Computed values

According to DFT (PBE), BaNi2P2 (I4/mmm) has a cell length a of 3.952 angstrom, a lattice parameter c of 11.97 angstrom, a ρ_calc of 5.622 g/cm³, a mean nearest-neighbour (NN) spacing of 2.480 angstrom and a separation of the closest pair of atoms of 2.254 angstrom. Experiment gives it a = 3.947, c = 11.82 Å.

At the DFT (PBE) level, AlNi2Sb (Pmm2) shows a cell length a of 3.394 angstrom, a unit cell dimension b of 3.459 angstrom, a lattice parameter c of 5.115 angstrom, a ρ_calc of 7.359 g/cm³, a mean nearest-neighbour (NN) spacing of 2.467 angstrom and a separation of the closest pair of atoms of 2.398 angstrom.

At the DFT (PBEsol) level, iodine at the sulfur position in a sheet of HfS2 (substituted fraction x = 1/24) shows a cell length a of 3.593 angstrom, an out-of-plane distance between the outermost atoms of 3.442 angstrom, an average of the 3 shortest interatomic distances from the doping site of 2.987 angstrom and a per-atom area change ΔA/A_0 of 0.153 %.

According to DFT (PBE), Pb4Sb (P-1) has a cell length a of 3.666 angstrom, a unit cell dimension b of 6.292 angstrom and a lattice parameter c of 7.333 angstrom.

At the rev-vdW-DF2 level, MoSSe (P-6m2) ((0001) biaxial strain, ε_∥ = +2%) shows a cell length a of 3.275 angstrom and a lattice parameter c of 12.60 angstrom.

At the DFT-LDA level, SnSi2O6 (C222) shows a cell length a of 5.182 angstrom, a unit cell dimension b of 9.476 angstrom, a lattice parameter c of 5.846 angstrom, a ρ_calc of 3.134 g/cm³, a mean nearest-neighbour (NN) spacing of 1.644 angstrom and a mean nearest-neighbour (NN) distance of silicon for a coordination number of 4 of 1.611 angstrom.

According to PBE+D3(BJ), NbWS3Se (C2/m) has a cell length a of 24.92 angstrom, a unit cell dimension b of 3.258 angstrom, a lattice parameter c of 5.646 angstrom, a ρ_calc of 6.710 g/cm³, a mean nearest-neighbour (NN) spacing of 2.441 angstrom and a conventional unit-cell parameter β of 102.7 °.

According to DFT (PBE), ordered Mg0.5Zn0.5Se (P3m1) has a cell length a of 4.143 angstrom and a lattice parameter c of 13.58 angstrom.

At the DFT (PBEsol) level, AlInSc5N7 (Cm) shows a cell length a of 13.69 angstrom, a unit cell dimension b of 3.149 angstrom and a lattice parameter c of 7.711 angstrom.

According to DFT (PBEsol), cubic ZrBaO3 has a cell length a of 4.190 angstrom. Experiment gives ZrBaO3 (Pm-3m) a = 4.193 Å (cubic perovskite).

According to DFT (PBEsol), BaSrHf2O6 (P4/mmm) has a cell length a of 4.125 angstrom, a lattice parameter c of 8.249 angstrom, a ρ_calc of 8.020 g/cm³, a mean nearest-neighbour (NN) spacing of 2.224 angstrom and a mean nearest-neighbour (NN) distance of hafnium for a coordination number of 6 of 2.063 angstrom.

According to DFT (r2SCAN), ZnBaAsF (P4/nmm) has a cell length a of 4.233 angstrom and a lattice parameter c of 9.558 angstrom. When ZnBaAsF (P4/nmm) is measured, a = 4.238, c = 9.528 Å (tetragonal ZrCuSiAs-type, 300 K, powder XRD).

At the PBE+D3(BJ) level, arsenic at the selenium position (next to 3 Hf) in ordered Hf0.5Zr0.5S1.5Se0.5 (P3m1) (substituted fraction x = 1/6) shows a cell length a of 3.630 angstrom, a lattice parameter c of 23.23 angstrom, an average of the 3 shortest interatomic distances from the doping site of 2.685 angstrom and a ΔV/V (per-atom volumes) of -0.944 %.

According to DFT (PBEsol), Nb2CN (P-3m1) has a cell length a of 3.019 angstrom and a lattice parameter c of 16.25 angstrom.

According to DFT (PBEsol), tungsten at the molybdenum position in Co2Mo (I41/amd) (-1.2% (001) epitaxial strain, dopant fraction 1/8) has a cell length a of 4.572 angstrom, a lattice parameter c of 6.586 angstrom, an average of the 16 shortest interatomic distances from the doping site of 2.727 angstrom and a ΔV/V (per-atom volumes) of -0.002 %.

At the DFT (PBEsol) level, indium at the aluminum position in AlMoSi (P3212) (substituted fraction x = 1/9) shows a cell length a of 4.749 angstrom, a lattice parameter c of 6.604 angstrom, an average of the 10 shortest interatomic distances from the doping site of 2.742 angstrom and a ΔV/V (per-atom volumes) of 1.788 %.

At the DFT (PBEsol) level, SnSi2 (F222) ((110) biaxial strain, ε_∥ = +1.6%) shows a cell length a of 5.713 angstrom, a unit cell dimension b of 5.892 angstrom and a lattice parameter c of 17.71 angstrom.

According to DFT (PBE), Ru3LaSi2 (P6/mmm) has a cell length a of 5.700 angstrom and a lattice parameter c of 3.593 angstrom. Experimentally, it has a = 5.676, c = 3.558 Å (powder XRD at room temperature).

According to DFT (PBEsol), magnesium at the antimony position in GeSb2Te4 (R-3m) (substituted fraction x = 1/8) has a cell length a of 4.187 angstrom, a lattice parameter c of 39.73 angstrom, an average of the 6 shortest interatomic distances from the doping site of 2.986 angstrom and a ΔV/V (per-atom volumes) of -0.447 %.

According to DFT (PBE), Cl substituting for O (next to 2 Si) in TiGeSi2N4O2 (P1) (16.7% Cl) has a cell length a of 5.144 angstrom, a unit cell dimension b of 5.595 angstrom, a lattice parameter c of 5.605 angstrom, an average of the 2 shortest interatomic distances from the doping site of 2.296 angstrom and a ΔV/V (per-atom volumes) of 4.350 %.

According to DFT (PBE), indium at the gold position (site 3 of 3) in α2-ZnAu3 (4.17% In-doped) has a cell length a of 16.99 angstrom, a unit cell dimension b of 5.713 angstrom, a lattice parameter c of 5.692 angstrom, an average of the 12 shortest interatomic distances from the doping site of 2.919 angstrom and a ΔV/V (per-atom volumes) of 0.973 %.

According to DFT (PBEsol), magnesium at the indium position (site 3 of 3) in ordered InP0.8Sb0.2 (I-4m2) (10% Mg-doped) has a cell length a of 4.193 angstrom, a lattice parameter c of 30.60 angstrom, an average of the 4 shortest interatomic distances from the doping site of 2.530 angstrom and a ΔV/V (per-atom volumes) of -0.664 %.

According to DFT (PBEsol), iron at the indium position in InAs (substituted fraction x = 1/16) has a cell length a of 6.046 angstrom, an average of the 4 shortest interatomic distances from the doping site of 2.376 angstrom and a ΔV/V (per-atom volumes) of -2.049 %.

At the DFT (r2SCAN) level, Al shows a cell length a of 3.989 angstrom. Measurements on Al (Fm-3m) find a = 4.05 Å (face-centered cubic).

At the DFT (PBEsol) level, ordered In0.5Al0.5As0.5Sb0.5 (P3m1) shows a cell length a of 4.293 angstrom, a lattice parameter c of 7.139 angstrom, a ρ_calc of 4.932 g/cm³, a mean nearest-neighbour (NN) spacing of 2.611 angstrom and a mean nearest-neighbour (NN) distance of aluminum for a coordination number of 4 of 2.593 angstrom.

At the PBE+D3(BJ) level, SnHf2Te6 (P-3m1) shows a cell length a of 3.960 angstrom and a lattice parameter c of 19.68 angstrom.

According to DFT (PBE), InAlN2 (R-3m) has a cell length a of 3.103 angstrom, a lattice parameter c of 15.42 angstrom, a ρ_calc of 6.580 g/cm³, a mean nearest-neighbour (NN) spacing of 2.158 angstrom and a mean nearest-neighbour (NN) distance of aluminum for a coordination number of 6 of 2.107 angstrom.

At the DFT (r2SCAN) level, MgO shows a cell length a of 4.195 angstrom, a ρ_calc of 3.627 g/cm³, a mean nearest-neighbour (NN) spacing of 2.097 angstrom and a separation of the closest pair of atoms of 2.097 angstrom. Measurements on it find a = 4.212 Å (periclase) and a density of 3.584 g/cm³ (X-ray diffraction).

According to DFT (PBE), Zr substituting for Hf in HfN (P63/mmc) (under -3% of biaxial strain in the (0001) plane, 5.56% Zr) has a cell length a of 3.056 angstrom, a lattice parameter c of 5.526 angstrom, an average of the 6 shortest interatomic distances from the doping site of 2.260 angstrom and a ΔV/V (per-atom volumes) of 0.035 %.

According to DFT (PBEsol), carbon at the phosphorus position in a sheet of Ge2PBr (+2% in-plane biaxial strain, 1 in 8 substituted) has a cell length a of 3.805 angstrom, a unit cell dimension b of 4.505 angstrom, an out-of-plane distance between the outermost atoms of 8.343 angstrom, an average of the 4 shortest interatomic distances from the doping site of 2.049 angstrom and a per-atom area change ΔA/A_0 of 0.000 %.

At the DFT (PBEsol) level, substitutional iron in hcp Co (substituted fraction x = 1/36) shows a cell length a of 2.459 angstrom, a lattice parameter c of 3.975 angstrom, an average of the 12 shortest interatomic distances from the doping site of 2.462 angstrom and a ΔV/V (per-atom volumes) of 0.239 %.

According to DFT (r2SCAN), Y2BiO2 (I4/mmm) has a cell length a of 3.869 angstrom and a lattice parameter c of 13.49 angstrom. In the lab, it shows a = 3.872, c = 13.261 Å (ThCr2Si2 type, polycrystal, nominal O content x = 1.5, excess interstitial O, powder XRD Rietveld).